CsCl-type cesium iodide in Pm$\bar{3}$m was studied in MS2, where its longitudinal wave velocity v$_l$ equals 2.19 km/s, its transverse sound velocity v$_t$ equals 1.27 km/s and its Θ$_D$ equals 114 K. Experiment gives it a longitudinal speed of sound of 2.225 km/s (CsCl type, 286 K, Hill average of single-crystal elastic constants, ultrasonic pulse), a transverse speed of sound of 1.267 km/s (CsCl structure, polycrystal, derived from elastic constants and density, VRH average) and a Debye temperature of 128 K (CsCl structure, 0 K, calorimetric, low-temperature limit, low-temperature specific heat). Laves phase Bi$_2$Cs was studied in SCAN, where its longitudinal wave velocity v$_l$ equals 2.48 km/s, its transverse sound velocity v$_t$ equals 1.25 km/s and its Θ$_D$ equals 124 K. Measurements on it find a Debye temperature of 123 K (single crystal, calorimetric, low-temperature specific heat). C1b NiMnSb was studied in rVV10, where its longitudinal wave velocity v$_l$ equals 4.77 km/s, its transverse sound velocity v$_t$ equals 2.48 km/s and its Θ$_D$ equals 318 K. As measured, it has a Debye temperature of 312 K (bulk value, inelastic neutron scattering). tetragonal RhTi in P4/mmm was studied in AM05, where its longitudinal wave velocity v$_l$ equals 5.72 km/s, its transverse sound velocity v$_t$ equals 2.55 km/s and its Θ$_D$ equals 351 K. In experiments on RhTi (phase not stated), the Debye temperature is 383 K (calorimetric). cubic Bi$_4$Pd$_3$Ce$_3$ in I$\bar{4}$3d was studied in rVV10, where its longitudinal wave velocity v$_l$ equals 3.39 km/s, its transverse sound velocity v$_t$ equals 1.75 km/s and its Θ$_D$ equals 196 K. Within r2SCAN+D3, Yb in Fm-3m is found to have a longitudinal wave velocity v$_l$ of 2.10 km/s, a transverse sound velocity v$_t$ of 1.16 km/s and a Θ$_D$ of 103 K. In the lab, Yb (fcc, Fm-3m) shows a longitudinal speed of sound of 1820 m/s. In the lab, Yb (α, P63/mmc) shows a Debye temperature of 117.6 K (calorimetric, value at 0 K). Within PBE, rhombohedral antimony tritelluride is found to have a longitudinal wave velocity v$_l$ of 2.32 km/s, a transverse sound velocity v$_t$ of 1.42 km/s and a Θ$_D$ of 131 K. Experiment gives it a longitudinal speed of sound of 2900 m/s (bulk reference value), a transverse speed of sound of 1.75 km/s (polycrystal, 300 K, resonant ultrasound) and a Debye temperature of 162 K. Within LAK, MAX-phase AlTi$_2$N is found to have a longitudinal wave velocity v$_l$ of 8.98 km/s, a transverse sound velocity v$_t$ of 5.57 km/s and a Θ$_D$ of 772 K. Measurements on AlTi2N (P63/mmc) find a longitudinal speed of sound of 8.7 km/s (polycrystal, ultrasonic pulse echo), a transverse speed of sound of 5.328 km/s (polycrystal, resonant ultrasound spectroscopy) and a Debye temperature of 692 K (211 MAX phase, calorimetric). RuIn3 in P42/mnm was studied in revPBE, where its longitudinal wave velocity v$_l$ equals 4.21 km/s, its transverse sound velocity v$_t$ equals 2.42 km/s and its Θ$_D$ equals 278 K. Measurements on it find a Debye temperature of 258 K (single crystal, calorimetric, specific heat). Within BEEF-vdW, bunsenite (nickel monoxide) is found to have a longitudinal wave velocity v$_l$ of 6.55 km/s, a transverse sound velocity v$_t$ of 3.42 km/s and a Θ$_D$ of 535 K. Measurements on NiO (Fm-3m) find a longitudinal speed of sound of 6.58 km/s (298 K), a transverse speed of sound of 3.68 km/s (293 K) and a Debye temperature of 579 K (298 K, from elastic constants, sound velocities). Within PBE+D3, rock-salt sodium fluoride in Fm$\bar{3}$m is found to have a longitudinal wave velocity v$_l$ of 5.78 km/s, a transverse sound velocity v$_t$ of 3.41 km/s and a Θ$_D$ of 484 K. In the lab, it shows a longitudinal speed of sound of 5.666 km/s (isotropic speed), a transverse speed of sound of 3.33 km/s (isotropic speed) and a Debye temperature of 492 K (NaCl structure, 298 K, from elastic constants). Within LDA, tetragonal thulium nickel borocarbide in I4/mmm is found to have a longitudinal wave velocity v$_l$ of 6.15 km/s, a transverse sound velocity v$_t$ of 3.07 km/s and a Θ$_D$ of 468 K. In experiments on TmNi2B2C (phase not stated), the Debye temperature is 320 K (1.5 to 400 K, calorimetric, specific heat). B1 niobium(IV) carbide was studied in vdW-DF3-opt2, where its longitudinal wave velocity v$_l$ equals 8.72 km/s, its transverse sound velocity v$_t$ equals 5.20 km/s and its Θ$_D$ equals 762 K. Experiment gives it a Debye temperature of 761 K (calorimetric, per gram-atom of alloy, low-temperature heat capacity). Heusler Pd$_2$LiGe in Fm$\bar{3}$m was studied in vdW-DF2, where its longitudinal wave velocity v$_l$ equals 3.67 km/s, its transverse sound velocity v$_t$ equals 1.44 km/s and its Θ$_D$ equals 178 K. Experiment gives it a Debye temperature of 244 K (from the heat capacity's T³ term, on a polycrystal). Ba2NiWO6 in Fm-3m was studied in BEEF-vdW, where its longitudinal wave velocity v$_l$ equals 5.28 km/s, its transverse sound velocity v$_t$ equals 2.93 km/s and its Θ$_D$ equals 405 K. Within revPBE, tetragonal AlNdGe in I4$_1$md is found to have a longitudinal wave velocity v$_l$ of 4.84 km/s, a transverse sound velocity v$_t$ of 2.88 km/s and a Θ$_D$ of 334 K. cubic gold in Fm$\bar{3}$m was studied in vdW-DF-cx, where its longitudinal wave velocity v$_l$ equals 3.25 km/s, its transverse sound velocity v$_t$ equals 1.11 km/s and its Θ$_D$ equals 145 K. When Au (Fm-3m) is measured, the longitudinal speed of sound is 3.24 km/s (approximate), the transverse speed of sound is 1.2 km/s (approximate) and the Debye temperature is 165 K (fcc, 0 K, calorimetric). Within vdW-DF2, Th3P4-type La$_3$Se$_4$ is found to have a longitudinal wave velocity v$_l$ of 3.44 km/s, a transverse sound velocity v$_t$ of 1.45 km/s and a Θ$_D$ of 157 K. When it is measured, the Debye temperature is 201 K (calorimetric, low-temperature heat capacity). chalcopyrite copper indium diselenide in I$\bar{4}$2d was studied in PBE+D3, where its longitudinal wave velocity v$_l$ equals 3.94 km/s, its transverse sound velocity v$_t$ equals 1.93 km/s and its Θ$_D$ equals 219 K. When it is measured, the longitudinal speed of sound is 3.77 km/s (diamond-like, literature experiment), the transverse speed of sound is 2.1 km/s (diamond-like, literature experiment) and the Debye temperature is 222 K (chalcopyrite, calorimetric, 0 K value, low-temperature specific heat). berthierite (FeSb$_2$S$_4$) was studied in PBE, where its longitudinal wave velocity v$_l$ equals 3.96 km/s, its transverse sound velocity v$_t$ equals 2.28 km/s and its Θ$_D$ equals 273 K. In the lab, FeSb2S4 (Pnma) shows a Debye temperature of 247 K (orthorhombic berthierite, ceramic, calorimetric, heat capacity below 6 K). PtHg2 in P4/mmm was studied in rVV10, where its longitudinal wave velocity v$_l$ equals 2.85 km/s, its transverse sound velocity v$_t$ equals 1.28 km/s and its Θ$_D$ equals 145 K. Measurements on it find a Debye temperature of 167 K (tetragonal, from recoil-free fraction, two-phase HgPt + Hg2Pt sample, 199Hg Mössbauer spectroscopy). Within rVV10, tetragonal copper indium telluride in I$\bar{4}$2d is found to have a longitudinal wave velocity v$_l$ of 3.44 km/s, a transverse sound velocity v$_t$ of 1.77 km/s and a Θ$_D$ of 185 K. Experimentally, CuInTe2 (I-42d) has a longitudinal speed of sound of 3.52 km/s (at room temperature, by ultrasonic pulse-echo, on a polycrystal), a transverse speed of sound of 1.853 km/s (polycrystal, 295 K, ultrasonic pulse-echo) and a Debye temperature of 195 K (calorimetric, specific heat). Within vdW-DF-cx, cadmium silicon phosphide chalcopyrite is found to have a longitudinal wave velocity v$_l$ of 5.77 km/s, a transverse sound velocity v$_t$ of 3.12 km/s and a Θ$_D$ of 372 K. Measurements on CdSiP2 (I-42d) find a Debye temperature of 282 K (chalcopyrite). hexagonal Co$_3$YB$_2$ in P6/mmm was studied in BEEF-vdW, where its longitudinal wave velocity v$_l$ equals 7.12 km/s, its transverse sound velocity v$_t$ equals 4.13 km/s and its Θ$_D$ equals 612 K. Measurements on it find a Debye temperature of 573 K (calorimetric, specific heat).